First-principles data

Within DFT (PBE), CsLaS2 (space group R-3m) (under biaxial strain of +3% in the (0001) plane) is found to have a volume per atom of 34.4 A^3/atom. SrCd2Si2 (space group P-3m1) was studied in MACE-MPA-0 (machine-learned potential), where its volume per atom equals 26.3 A^3/atom. Within DFT (PBEsol), zinc-blende CdTe is found to have a volume per atom of 34.4 A^3/atom. In experiments on it, the volume is 34.01 Å³/atom (diffraction). Within DFT (PBEsol), WMo2 (space group P-3m1) is found to have a volume per atom of 15.5 A^3/atom.